Simulation summary

trigonal MgSb$_{2}$O$_{6}$ in No. 162 | HSE06 | formation energy -1.72 eV/atom [experimental value: MgSb2O6 (P42/mnm): formation enthalpy -1733 kJ/mol (at 298 K, from the Gibbs energy and entropy)]
hexagonal BaYTe2 in P6_3/mmc, No. 194 | r2SCAN | formation energy -1.79 eV/atom
orthorhombic Li$_{2}$TiO$_{3}$ in No. 36 | r2SCAN | formation energy -2.80 eV/atom [experimental value: Li2TiO3 (A): formation enthalpy -1670.7 kJ/mol (298 K)]
cubic PaB$_{6}$ in No. 221 | r2SCAN | formation energy -0.41 eV/atom
orthorhombic BaCuScS$_{3}$ in No. 63 | r2SCAN | formation energy -1.89 eV/atom
InPS4 in I-4 | HSE06 | formation energy -0.46 eV/atom
Pd2Si in P-62m | r2SCAN | formation energy -0.68 eV/atom [experimental value: formation enthalpy -240 kJ/mol (298 K)]
cubic IrBeSi in No. 216 | r2SCAN | formation energy -0.41 eV/atom
orthorhombic LiGaSn$_{2}$ in No. 74 | r²SCAN+rVV10 | formation energy -0.19 eV/atom
triclinic (H$_{3}$O)LiSeO$_{4}$ in No. 1 | r2SCAN | formation energy -1.12 eV/atom
cubic Rb$_{2}$NiF$_{6}$ in No. 225 | r²SCAN+rVV10 | formation energy -2.53 eV/atom
trigonal K$_{2}$Al$_{2}$Sb$_{2}$O$_{7}$ in No. 164 | HSE06 | formation energy -2.20 eV/atom